Formula & Symmetry & System & measured & Theory & Remark & Result \\
\hline
Ca2SeH2 & I4/mmm & - & - & r²SCAN & - & calculated band gap 2.4 eV \\
Zr3Si5 & P-62m & - & - & LAK & - & volume 17 Å3/atom \\
InScN2 & P4/nmm & - & - & HSE & - & calculated minimum direct band gap 1.687 eV; directional harmonic mean hole mass ⟨1/m_h*⟩⁻¹ 0.474 m_0 \\
NiAs-type niobium monosulfide & - & -2% strain applied along the [1-100] axis & - & HSE & - & lowest optical-branch frequency at the BZ center (negative for an imaginary mode) 147.2 cm^-1 \\
Mo3S2SeTe3 & Cm & - & - & HSE06+D3(BJ) & - & calculated minimum direct band gap 1.694 eV \\
CuZnSi & F-43m & - & - & r2SCAN+D3(BJ) & - & electronic DOS in a window of about ±0.2 eV centered on the Fermi energy 0.287 states/eV per atom; average band velocity magnitude at E_F 10.95 10⁵ m/s \\
Al4P3As & R-3m & - & - & r²SCAN & without LO-TO splitting & top zone-centre optical mode 376 cm^-1 \\
CdRb2F2Br2 & I4/mmm & - & - & WC & - & E_f -2.2 eV atom⁻¹ \\
Cd2Hg2ZnS5 & I-4m2 & -1.5% biaxial strain in the (001) plane & - & PET-OMat-S (machine-learned potential) & - & volume 25 Å3/atom \\
LiCsGeF6 & P312 & +3% (0001) biaxial strain & - & optB88-vdW & - & strain energy E_s 4.864 meV per atom; mean in-plane stress σ_∥ (positive = tensile) 1.484 GPa \\
ZnCd2CaS4 & R3m & in the unit cell of CaCd2ZnSe4 & - & r²SCAN & - & calculated minimum direct band gap 1.627 eV \\
GaPt2Sc & P6_3/mmc & - & - & GGA-PBEsol & - & electronic DOS in a window of about ±0.2 eV centered on the Fermi energy 0.566 states/eV per atom; VRH shear modulus G 49.90 GPa; aggregate Young's modulus Y (VRH) 136.2 GPa; C11 240.7 GPa; C12 155.4 GPa; C13 116.5 GPa \\
ZnBaOPo & P6_3mc & - & - & PBEsol+U & - & calculated band gap 1.2 eV \\
InAlS3 & R3c & -4.5% uniaxial strain along [0001] & - & r²SCAN & - & mean ε_trans 1.066 % \\
VLiF6 & C2/m & uniaxially strained by +2.4% along [001], zero transverse strain & - & GGA-PBEsol & - & strain energy E_s 0.647 meV per atom; axial stress under uniaxial loading (tensile positive) 0.748 GPa \\
TiCrRu6 & P4/mmm & - & - & WC & - & electronic DOS in a window of about ±0.4 eV centered on the Fermi energy 1.111 states/eV per atom \\
HgCdMg2Te4 & I-4 & - & - & GGA-PBEsol & doubtful & ε_s 11 \\
GaAl3As2Bi2 & P3m1 & - & - & PET-MAD-S 1.6 (machine-learned potential) & - & lowest optical-branch frequency at the BZ center (negative for an imaginary mode) 34.92 cm^-1 \\
Cu3SrO4 & Cmmm & -1% strain applied along the [010] axis & - & HSE & doubtful & calculated band gap 2.7 eV \\
NiTi2 & I4/mmm & +2.4% (001) biaxial strain & - & WC & - & electronic DOS in a window of about ±0.2 eV centered on the Fermi energy 0.757 states/eV per atom; average band velocity magnitude at E_F 3.447 10⁵ m/s \\
In4AsPBi2 & I-4 & - & - & N12 & - & volume 32 Å3/atom \\
zinc-blende SiGe & - & under 3 GPa pressure & - & WC & - & volume 21 Å3/atom \\
Al4N2PAs & P3m1 & - & - & r²SCAN & - & E_f -0.8 eV atom⁻¹ \\
Zn2Hg2MgSe5 & Imm2 & - & - & PET-OMAD-S (machine-learned potential) & - & bulk modulus B_0 54 GPa \\
In2SiGeO6 & P31m & - & - & MACE-MPA-0 (machine-learned potential) & - & VRH shear modulus G 46.48 GPa; aggregate Young's modulus Y (VRH) 119.9 GPa; highest Γ-point phonon frequency of the simulation cell 810.9 cm^-1; energy relative to the composition-weighted average of InGeO3 and InSiO3 in their P-31m forms -12.20 meV per atom; isotropic Poisson ratio (VRH) 0.290; longitudinal wave velocity of the polycrystalline aggregate 5.713 km s⁻¹ \\
Ta3HfC4 & Cmmm & - & - & r2SCAN+D3(BJ) & - & electronic DOS in a window of about ±0.2 eV centered on the Fermi energy 0.284 states/eV per atom \\
bismuth oxyselenide (Bi2O2Se) & Immm & - & Bi2O2Se (I4/mmm): hole mass = 2.41 m_e (single crystal, longitudinal, ARPES) & r2SCAN+D4 & - & directional harmonic mean hole mass ⟨1/m_h*⟩⁻¹ 0.733 m_0 \\
HgCuNaSiS4 & I-4 & - & - & PET-MAD-S 1.6 (machine-learned potential) & - & E_f -0.7 eV atom⁻¹ \\
Ge5Si & I-4m2 & +0.8% (001) biaxial strain & - & HSE & - & out-of-plane strain normal to (001) -0.422 % \\
MoTiW2Se8 & P3m1 & - & - & rVV10 & - & volume 22 Å3/atom \\
Ga5N4P & Imm2 & - & - & PET-OMAD-S (machine-learned potential) & - & volume 13 Å3/atom \\
disilicon dinitride oxide (Si2N2O) & Cmc2_1 & - & - & r2SCAN0 & - & calculated minimum direct band gap 7.643 eV \\